Compound & Space group & Case & Method & Result & experimental value \\
\hline
half-Heusler MgNiSb & F-43m & - & DFT (r2SCAN) & spin polarization of the current (negative for minority spin) 0.0 % & - \\
trigonal Sr$_2$Th$_2$Cu$_4$Si & P$\bar{3}$m1 & - & DFT (r2SCAN) & wavenumber of the softest optical phonon 32 cm^-1; highest zone-centre vibrational wavenumber excluding the longitudinal-optical (LO) shift 253 cm^-1; ν(Sr) for oscillation in unison with its own images 77 cm^-1 & - \\
anti-Ruddlesden–Popper Ca$_4$As$_2$O & I4/mmm & - & r²SCAN+rVV10 & net magnetization 0.00 Bohr magnetons per atom & - \\
hexagonal CsCdCl$_3$ & - & - & r²SCAN+rVV10 & average volume per atom 28.9 Å³ per atom & volume 29.21 Å³/atom (diffraction) \\
rhombohedral NaHf$_3$N$_4$ & R$\bar{3}$m & - & DFT (r2SCAN) & D$_{calc}$ 10.36 g/cm^3; formation energy ΔE$_{cp}$ relative to the most competing phases 26 meV/atom; cohesion energy 6.62 eV/atom; N(E$_F$) 0.15 per eV per atom & - \\
orthorhombic KCu$_2$S$_2$ & Pnnm & wavelength: 633, thickness: 10 & DFT (r2SCAN) & minimum plasma energy over polarizations 0.21 eV; intermediate-to-maximum principal plasma frequency ratio 0.79; width of the transparency window above the lowest plasmon 1.66 eV; reflectivity at 633 nm 47 %; localised surface plasmon Q factor (−ε$_1$/ε$_2$) for 633 nm light 0.54; L* 54 & - \\
trigonal Rb$_2$OTe & P31m & - & DFT (r2SCAN) & net magnetization 0.00 Bohr magnetons per atom & - \\
SrZn2Al2 & I4/mmm & - & DFT (PBEsol) & ω$_{ln}$ 17.6 meV; λ$_{ep}$⟨(ħω)²⟩ 147 meV² & - \\